With r2SCAN, we obtain for the Al-Ni-Ru compound Al3NiRu in #156 a B_0 of 148 GPa. Calculations on AmO2 in Fm-3m (+0.75% biaxial strain in the (001) plane) with r2SCAN yield a V/N of 13.1 Å³ per atom. As measured, unstrained AmO2 (Fm-3m) has a volume of 12.95 Å³/atom (diffraction). Calculations on the Co-Ag-Cu compound Co3Ag3Cu in #8 with PBEsol+DMFT yield a theoretical band gap of 0.00 eV. Calculations on C7H3F2N in #11 (pressurized to 4 GPa) with mBJ yield a theoretical band gap of 3.45 eV. With CHGNet 0.3.0 (machine-learned potential), we obtain for TaTiMn4B2 (tantalum titanium manganese boride) in #38 (+2.4% strain along the [100] axis, no transverse cell relaxation) (remark: doubtful: it relaxed to a cell whose proportions differ from the given one's by over 8%) an energy relative to the unstrained structure of 5.625 meV/atom and a uniaxial stress σ (positive in tension) of 6.703 GPa. With PBEsol, we obtain for the Sr-Li-Mg-In compound Sr6LiMgIn4 in #12 (under uniaxial strain of -1% in the [100] direction) a theoretical band gap of 0.00 eV. Calculations on Fe5GaSi2 in I4/mmm with PBEsol yield a stiffness matrix element C44 of 169.9 GPa, a Poisson's ratio (Voigt–Reuss–Hill average) of 0.259, a polycrystalline longitudinal sound velocity of 7.480 km/s, an aggregate shear-wave velocity V_S of 4.266 km/s and a Θ_D (elastic) of 642.9 K. Calculations on PuNTe in #129 with HSE06 yield a net magnetic moment μ of 1.19 μB per atom. With MACE-MPA-0 (machine-learned potential), we obtain for wurtzite-stannite Ag2HgSnSe4 a formation energy per atom of -0.26 eV/atom. With r2SCAN, we obtain for antiperovskite Ba3SnO (under uniaxial strain of -3% in the [001] direction) an energy relative to the unstrained structure of 6.737 meV/atom and a uniaxial stress σ (positive in tension) of -2.175 GPa. Calculations on ordered In0.125Ga0.375Al0.5As in #5 (pressurized to 3 GPa) with r2SCAN yield a hole effective mass (harmonic mean over directions) of 0.211 m_e. Calculations on Ca2SiTe4 in P21/m with revTPSS yield a theoretical band gap of 0.71 eV. With PBEsol, we obtain for H4CoO2Br2 in #12 a net magnetic moment μ of 0.33 μB per atom. With LAK, we obtain for Ca3NiMnO6 (calcium nickel manganese oxide) in #167 ((11-20) biaxial strain, ε = -1.2%) (remark: not the ground state) a theoretical band gap of 2.54 eV. With LDA, we obtain for LaB6 (lanthanum boride) in #221 a V/N of 9.9 Å³ per atom. In the lab, it shows a volume of 10.26 Å³/atom (diffraction). Calculations on ordered Si0.5Ge0.5O2 in #82 with LMBJ yield a theoretical band gap of 7.91 eV.